CoGaMn2 (#166) was studied in r²SCAN, where its total magnetic moment per atom equals 0.00 μ_B/atom. As measured, CoGaMn2 (F-43m) has a saturation moment per atom of 0.505 μB (polycrystal, SQUID magnetometry at 5 K in 5 T). GaLu3Pd3Tl2 (#38) was studied in r²SCAN, where its computed bandgap equals 0.00 eV. Li2O6S2 (#148) was studied in r²SCAN, where its ΔEf equals -1.67 eV per atom. CoCrO5P (#15) (transition: Néel) was studied in r2SCAN+U fit to orders, where its MFA antiferromagnetic transition temperature T_N by energy-mapping analysis equals 122 K, its Weiss temperature θ from a fit to spin-configuration energies equals -17 K, its magnon band width W_mag (fit to spin configurations) equals 32 meV and its magnon speed from a fit to the energies of magnetic configurations equals 5.2 km s⁻¹. beryllium carbonate (#14) was studied in r2SCAN+rVV10, where its total magnetic moment per atom equals 0.00 μ_B/atom. Within r2SCANh, B2MgO6Ti (#148) is found to have a computed bandgap of 4.35 eV. Within r²SCAN, As2MnSr (#62) is found to have a ρ of 5.18 g cm⁻³, a decomposition energy (negative if stable) of -11 meV per atom, a cohesive energy per atom of 3.63 eV per atom and a N(EF) of 0.07 per eV per atom. Within HSE06+D3, bismuth copper oxysulfide (#129) is found to have a computed bandgap of 1.63 eV. Experimentally, BiCuOS (P4/nmm) has a band gap of 1.07 eV (powder, infrared diffuse reflectance). The (10-11) surface plane of CMn2N3 (#166) was studied in r²SCAN, where its surface formation energy equals 0.97 J/m2. BiRhZr (#216) was studied in r²SCAN, where its bulk modulus K equals 134 GPa. AgAsTeO6 (Imma) was studied in r²SCAN, where its volume equals 13.2 Å³ per atom. Within r²SCAN, SiSr2Zn (#160) is found to have a ΔEf of -0.40 eV per atom. Within r2SCAN+U, sodium hexafluoronickelate(III) (#12) is found to have a ρ of 3.27 g cm⁻³ and a decomposition energy (negative if stable) of 48 meV per atom. Within r²SCAN, Ba2Cu4La2O9 (#38) is found to have a volume of 14.1 Å³ per atom. Within PBE, Al2MoTi3 (#164) is found to have a computed bandgap of 0.00 eV. Within r²SCAN, Zr2MnH6 (I4/mmm) is found to have a total magnetic moment per atom of 0.00 μ_B/atom.